Computed values

Formula; Symmetry; Case; Theory; Remark; Result; experiment
KF2; I4/mmm; -; DFT (r2SCAN); without LO-TO splitting; highest Γ-point phonon frequency 433 1/cm; -
monoclinic LaSe₂; C2/m, #12; -; hybrid DFT (HSE06); -; calculated bandgap energy 2.01 eV; LaSe2 (P21/c): band gap = 1.06 eV (film, optical transmission)
trigonal InTiHfN; P3̄m1, #164; -; rev-vdW-DF2; -; average volume per atom 15.5 A^3/atom; -
monoclinic ordered In₀.₅Ga₁.₅PBi; Pm, #6; -; DFT (r2SCAN); -; "mass density 6.212 g/cm3; mean NN distance 2.503 Å; lattice parameter a 6.884 Å; unit-cell parameter b 4.170 Å; unit-cell edge length c 7.487 Å; angle β between the conventional lattice vectors a and c 90.39 degrees"; -
trigonal ordered In₀.₅Ga₀.₅P₀.₂₅Sb₀.₇₅; P3m1, #156; -; optB88-vdW; -; average volume per atom 30.5 A^3/atom; -
4H-SiC; P63mc; +1.5% shear strain between [0001] and [1-100]; DFT (r2SCAN); -; "E_strain 1.248 meV/atom; shear stress 2.580 GPa"; -
cubic ordered Sn₀.₅Ge₂.₅N₄; F4̄3m, #216; -; r2SCAN+SOC; -; formation energy from the elements 0.00 eV atom⁻¹; -
ZnAc2O4; I4/mmm; -; N12; -; formation energy from the elements -2.73 eV atom⁻¹; -
hexagonal BBr₃; P6₃/m, #176; P = 2 GPa; PET-OMAD-S+D3(BJ) (machine-learned potential); without LO-TO splitting; highest Γ-point phonon frequency 800 1/cm; -
orthorhombic NiCoB₂; Amm2, #38; -; DFT (PBEsol); -; "lowest q = 0 optical phonon frequency ν_opt (minus sign if imaginary) 242.6 1/cm; electron-phonon mass enhancement parameter λ 0.348; conduction-electron mean free path at 300 K 6.001 nm"; -
monoclinic TiZr₂S₃H₃I₃; Cm, #8; -; DFT (LDA); -; formation energy from the elements -1.25 eV atom⁻¹; -
trigonal Al₃InN₃As; P3m1, #156; -; PET-OMAD-S (machine-learned potential); without LO-TO splitting; highest Γ-point phonon frequency 696 1/cm; -